Calculated properties

compound; symmetry; case; method; remark; highest Γ-point phonon frequency [1/cm]; experimental value
F4MgTl2; I4/mmm; -; DFT-PBEsol; without LO-TO splitting; 455; -
Sr2Cd2SiGe; P4mm; -; DFT-PBEsol; without LO-TO splitting; 221; -
Ga2GdIr2; I4/mmm; under uniaxial strain of +2% in the [001] direction, other dimensions fixed; hybrid DFT (HSE06); without LO-TO splitting; 255; -
Mo5V3; P4/mmm; (001) biaxial strain, ε∥ = -1.5%, ε⊥ = 0; DFT-PBEsol; without LO-TO splitting; 316; -
Mo3Ru; Immm; -; SevenNet-l3i5 (machine-learned potential); without LO-TO splitting; 197; -
2H-Se2W; P63/mmc; [11-20]–[1-100] shear strain: +2.4%; r2SCAN+D3(BJ); without LO-TO splitting; 311; unstrained Se2W (P63/mmc): highest zone-centre phonon 310 cm⁻¹ (resonant Raman scattering)
InNSc2Zn; P4/mmm; same cell size and shape as MgSc2InN; DFT-PBEsol; without LO-TO splitting; 374; -
AsLaNi2Sb; Cmcm; -; PET-OMat-S (machine-learned potential); without LO-TO splitting; 249; -
Fe2NiSi; F-43m; -; DFT (r2SCAN); without LO-TO splitting; 326; -
MgPd5; Cmmm; ε_biax = +1.2% in the (001) plane; EAM (force field); without LO-TO splitting; 345; -
NiSb2; Fm-3m; -; DFT (r2SCAN); without LO-TO splitting; 125; -
C15 Cr2Zr; Fd-3m; -; PET-OMAD-S (machine-learned potential); without LO-TO splitting; 323; -
Sr2ZnCd3Al2Si2; C2; -; PET-OMat-S (machine-learned potential); without LO-TO splitting; 370; -
AlSr2Zn2; Immm; -; DFT (r2SCAN); without LO-TO splitting; 276; -
Cu3AlGa2O6; C2/m; -; DFT-PBEsol; without LO-TO splitting; 721; -
HfS6TiZr; Cm; -2.4% uniaxial deformation along [010]; r2SCAN+D3(BJ); without LO-TO splitting; 360; -